DFT results

## TbPO4 (I41/amd)
PBE0 results
isotropic shear modulus: 63.6 GPa
isotropic Young's modulus: 167 GPa
isotropic Poisson's ratio: 0.311
elastic constant C11: 271 GPa
elastic constant C12: 28.8 GPa
elastic constant C13: 99.1 GPa

## L12 ZrRh3
revTPSS results
isotropic shear modulus: 130 GPa
isotropic Young's modulus: 330 GPa
isotropic Poisson's ratio: 0.270
elastic constant C11: 360 GPa
elastic constant C12: 179 GPa
elastic constant C13: 179 GPa

## ZnAl2O4 spinel (Fd-3m)
PBE results
isotropic shear modulus: 100 GPa
isotropic Young's modulus: 256 GPa
isotropic Poisson's ratio: 0.274
elastic constant C11: 273 GPa
elastic constant C12: 146 GPa
elastic constant C13: 146 GPa
experiment: shear modulus = 95.1 GPa (gahnite, Voigt-Reuss-Hill average, Brillouin scattering), Young's modulus = 242 GPa (spinel, ceramic, fully dense), C11 = 295 GPa (spinel, single crystal, 298 K, Brillouin scattering), C12 = 163 GPa (spinel, single crystal, 298 K, Brillouin scattering)

## rock-salt NbC (Fm-3m)
PBEsol results
isotropic shear modulus: 217 GPa
isotropic Young's modulus: 532 GPa
isotropic Poisson's ratio: 0.224
elastic constant C11: 718 GPa
elastic constant C12: 124 GPa
elastic constant C13: 124 GPa
experiment: shear modulus = 188 GPa (B1, 300 K), Young's modulus = 580 GPa, Poisson's ratio = 0.22 (experiment of Brown et al. 1966), C11 = 620 GPa (rock salt, single crystal), C12 = 200 GPa (rock salt, single crystal)

## K (Im-3m)
RPBE results
isotropic shear modulus: 1.12 GPa
isotropic Young's modulus: 2.99 GPa
isotropic Poisson's ratio: 0.342
elastic constant C11: 3.6 GPa
elastic constant C12: 2.9 GPa
elastic constant C13: 2.9 GPa
experiment: shear modulus = 0.9 GPa (Voigt-Reuss-Hill average of measured elastic constants), Young's modulus = 3.53 GPa (bcc), Poisson's ratio = 0.35 (bcc), C11 = 3.7 GPa (300 K), C12 = 3.14 GPa (A2, single crystal, 298 K, adiabatic)

## KCN (Pmmn)
PBEsol results
isotropic shear modulus: 5.87 GPa
isotropic Young's modulus: 15.8 GPa
isotropic Poisson's ratio: 0.343

## MgCu2-type CaAl2
revPBE+D3 results
isotropic shear modulus: 49.1 GPa
isotropic Young's modulus: 117 GPa
isotropic Poisson's ratio: 0.190
elastic constant C11: 129 GPa
elastic constant C12: 29.8 GPa
elastic constant C13: 29.8 GPa
experiment: Young's modulus = 85.5 GPa (nanoindentation), C11 = 97 GPa

## BeTe (F-43m, no. 216)
vdW-DF3-opt2 results
isotropic shear modulus: 40.6 GPa
isotropic Young's modulus: 99.0 GPa
isotropic Poisson's ratio: 0.219
elastic constant C11: 98.1 GPa
elastic constant C12: 39.1 GPa
elastic constant C13: 39.1 GPa
experiment: BeTe (F-43m): C11 = 89 GPa (film, Raman frequencies of folded acoustic phonons)